Simulation summary

- PbHF (#216): SevenNet-l3i5 (machine-learned potential) volume 17 Å³ per atom
- CdHgZnS3 (#156), -2.4% biaxial strain in the (0001) plane: DFT (r2SCAN) computed Eg^dir 0.756 eV
- 2H-aluminum monophosphide, at 1 GPa: DFT-PBEsol lattice constant a 3.847 Å, unit cell dimension c 6.316 Å, crystal density 2.378 g/cm3, average nearest-neighbour interatomic distance 2.358 Å, minimum first-shell distance around Al 2.358 Å, largest Al–ligand distance in the first coordination shell 2.367 Å; vs measured: AlP (cubic, F-43m) at ambient pressure: density = 2.4 g/cm³ (300 K)
- high cristobalite (silicon(IV) oxide): MACE-MPA-0 (machine-learned potential) formation energy from the elements -3.0 eV/atom; vs measured: formation enthalpy = -209.3 kcal/mol (β-cristobalite, 298 K)
- Ag5InBiO6 (P312): DFT-PBEsol crystal density 8.413 g/cm3, average nearest-neighbour interatomic distance 2.137 Å, lattice constant a 5.855 Å, unit cell dimension c 6.376 Å, mean Bi-site bond distance (CN = 6) 2.228 Å
- ordered Sn0.3125Ge0.4375Si0.25 (#156): MACE-MPA-0 (machine-learned potential) formation energy from the elements 0.1 eV/atom
- body-centered cubic wolfram: DFT-PBEsol incompressibility 325 GPa; vs measured: bulk modulus = 323.2 GPa (bcc)
- beta-gallium sesquioxide (#12), -0.75% biaxial strain in the (010) plane: DFT-PBEsol largest Ga–ligand distance in the first coordination shell 2.078 Å, out-of-plane strain normal to (010) 0.460 %
- Li3TaAs2Cl2 (#42), at 3 GPa: DFT-PBEsol (remark: doubtful) DOS within ~0.2 eV of EF 0.312 states/eV per atom
- TiWGe2Si2 (#5): DFT-PBEsol DOS within ~0.2 eV of EF 0.408 states/eV per atom
- HfSiC2 (#186): SevenNet-0 (machine-learned potential) stiffness matrix element C44 45.28 GPa, Hill-averaged Poisson ratio 0.341, polycrystalline longitudinal sound velocity 6.181 km/s, transverse sound velocity vt of the polycrystalline aggregate 3.037 km/s, elastic Debye temperature θD 431.8 K
- cubic CuTi2S4: DFT (r2SCAN) volume 18 Å³ per atom; vs measured: volume = 17.89 Å³/atom (293 K, diffraction)